Simulation summary

VTe2 (R3m) was studied in DFT-LDA, where its magnetic moment per atom equals 0.26 μB per atom.

ZnP2 (I4122) was studied in GGA-PBEsol, where its computed lowest direct band-gap energy E_dir equals 1.897 eV. When ZnP2 (P41212) is measured, the smallest direct gap is 2.46 eV (optical spectra).

Within GGA-PBEsol, wurtz-stannite Cu2ZnSiS4 (biaxially strained by -0.75% in the (001) plane) is found to have an atomic volume of 17.4 Å³/atom. In experiments on unstrained Cu2ZnSiS4 (Pmn21), the volume is 18.26 Å³/atom (296 K, diffraction).

Within optPBE-vdW, Mg2La4TlGaN2 (I4/mmm) (remark: doubtful: the cell and its end members may not have kept one structure) is found to have a ΔE_mix vs. P4/mmm MgLa2TlN and P4/mmm MgLa2GaN of 4.343 meV per atom.

Ce3Ni2O6 (I4/mmm) was studied in PET-OMat-S (machine-learned potential), where its lowest zone-center optical phonon frequency (negative if imaginary) equals 42.44 cm^-1.

Within rMS-RPBEl, Nb2WB6 (R-3m) is found to have a ΔE_f of -0.51 eV per atom.

Within GGA-PBEsol, Sc2ZrN2 (R-3m) is found to have a cell parameter a of 3.211 Å, a cell parameter along the c axis of 23.71 Å, a theoretical density of 4.920 g/cc and a mean NN distance of 2.202 Å.

Sr2ZnGa3 (Cm) was studied in GGA-PBEsol (remark: without LO-TO splitting), where its highest optical phonon frequency at Γ equals 186 cm^-1.

Within PET-OMat-S (machine-learned potential), CaPb4Se3S2 (Cm) is found to have an isotropic aggregate V_S of 1.940 km/s and an elastic Debye temperature θ_D of 211.2 K.

SnGe8Pb3 (Pmm2) was studied in GGA-PBEsol, where its near-Fermi-level density of states (DOS, window half-width ≈ 0.4 eV) equals 0.177 states/eV per atom.

MgZrGa6 (P4/mmm) was studied in HSE06 hybrid DFT (remark: doubtful: it includes the strain energy of another functional's geometry), where its ΔE_f equals -0.27 eV per atom.

Within r2SCAN meta-GGA, Cs2PdH4 (I4/mmm) is found to have a ΔE_f of -0.35 eV per atom.